DFT results

GGA-PBE run on ordered Mg0.2Cd0.8Se (space group Cm, #8) finished: lattice parameter along the a axis = 7.550 Å, unit cell dimension b = 4.359 Å, c-axis lattice parameter = 17.94 Å
GGA-PBE run on NbAsP (space group C2/m, #12), substitutional tungsten impurity at the niobium site (WNb), 25% W finished: lattice parameter along the a axis = 9.062 Å, unit cell dimension b = 3.324 Å, c-axis lattice parameter = 7.698 Å, average nearest-neighbor distance at the 9-coordinate dopant site = 2.652 Å, change in average atomic volume = -1.648 %
GGA-PBEsol run on ReSTe (space group F-43m) finished: lattice parameter along the a axis = 10.04 Å [observed: a = 10.044 Å (296 K, diffraction)]
GGA-PBE run on TiNbN2 (space group P-6m2) finished: lattice parameter along the a axis = 2.964 Å, c-axis lattice parameter = 5.353 Å, ρ_calc = 6.884 g/cm³, average nearest-neighbour interatomic distance = 2.165 Å, separation of the closest pair of atoms = 2.158 Å
GGA-PBEsol run on Ga2InAsSb2 (space group P3m1, #156) finished: lattice parameter along the a axis = 4.322 Å, c-axis lattice parameter = 10.57 Å
GGA-PBE run on ordered CuCl0.5I0.5 (space group Pmc2_1, #26) finished: lattice parameter along the a axis = 4.099 Å, unit cell dimension b = 6.950 Å, c-axis lattice parameter = 6.687 Å, ρ_calc = 5.046 g/cm³, average nearest-neighbour interatomic distance = 2.428 Å, separation of the closest pair of atoms = 2.354 Å
GGA-PBE run on Ru3Pt2 (space group I4/mmm, #139), substitutional palladium impurity at the platinum site (PdPt), under -0.8% of biaxial strain in the (001) plane, 25% Pd finished: lattice parameter along the a axis = 2.698 Å, c-axis lattice parameter = 19.70 Å, average nearest-neighbor distance at the 12-coordinate dopant site = 2.771 Å, change in average atomic volume = -0.273 %
GGA-PBEsol run on ordered Ge2.5Si0.5N4 (space group Pm, #6), substitutional aluminum impurity at the germanium site (AlGe) (site 3 of 5), 10% Al finished: lattice parameter along the a axis = 8.016 Å, unit cell dimension b = 3.048 Å, c-axis lattice parameter = 7.988 Å, average nearest-neighbor distance at the 4-coordinate dopant site = 1.857 Å, change in average atomic volume = 0.353 %
GGA-PBE run on potassium bromoplatinite (K2PtBr4) (space group P4/mmm, #123), under +2.4% of biaxial strain in the (001) plane (on the ordered crystal's own axes) finished: lattice parameter along the a axis = 7.679 Å, c-axis lattice parameter = 4.401 Å [observed: unstrained K2PtBr4 (P4/mmm): a = 7.35, c = 4.326 Å (cell quoted from ICSD 6063)]
GGA-PBE run on ordered Si0.75Sn0.25 (space group P-4m2, #115), substitutional gallium impurity at the silicon site (GaSi) (next to 4 Si), under +1.6% of biaxial strain in the (001) plane, 1 in 24 finished: lattice parameter along the a axis = 4.128 Å, c-axis lattice parameter = 5.738 Å, average nearest-neighbor distance at the 4-coordinate dopant site = 2.479 Å, change in average atomic volume = 0.311 %
GGA-PBE run on Ni3Co4Mn (space group P-4m2, #115) finished: lattice parameter along the a axis = 3.550 Å, c-axis lattice parameter = 7.053 Å
GGA-PBEsol run on Al5BN6 (space group R3), Pb substituting for Al (site 3 of 3), 1 in 20 finished: lattice parameter along the a axis = 5.294 Å, c-axis lattice parameter = 14.63 Å, average nearest-neighbor distance at the 4-coordinate dopant site = 2.261 Å, change in average atomic volume = 2.692 %
GGA-PBE run on BaSr2P2O8 (space group R-3m), Pb substituting for Sr, 1 in 4 finished: lattice parameter along the a axis = 5.536 Å, c-axis lattice parameter = 20.57 Å, average nearest-neighbor distance at the 10-coordinate dopant site = 2.794 Å, change in average atomic volume = 0.947 %
GGA-PBEsol run on TiZrGeSi3 (space group C2, #5) finished: lattice parameter along the a axis = 4.966 Å, unit cell dimension b = 8.482 Å, c-axis lattice parameter = 5.057 Å, ρ_calc = 5.296 g/cm³, average nearest-neighbour interatomic distance = 2.613 Å, β angle of the conventional unit cell = 119.4 °
GGA-PBE run on AlN (space group F-43m), Zn substituting for Al, 6.25% Zn finished: lattice parameter along the a axis = 4.416 Å, average nearest-neighbor distance at the 4-coordinate dopant site = 2.028 Å, change in average atomic volume = 1.038 %
GGA-PBE run on ordered W0.8Mo0.2N (space group Amm2, #38), substitutional sulfur impurity at the nitrogen site (SN) (site 3 of 5), 10% S finished: lattice parameter along the a axis = 2.874 Å, unit cell dimension b = 2.886 Å, c-axis lattice parameter = 27.04 Å, average nearest-neighbor distance at the 6-coordinate dopant site = 2.572 Å, change in average atomic volume = 8.377 %